Computed values

AM05 run on hexagonal zirconium carbide (ZrC) (P63mc, no. 186) finished: volume per atom = 16.0 A^3/atom [experimental value: ZrC (Fm-3m): volume = 12.98 Å³/atom (298 K, diffraction)]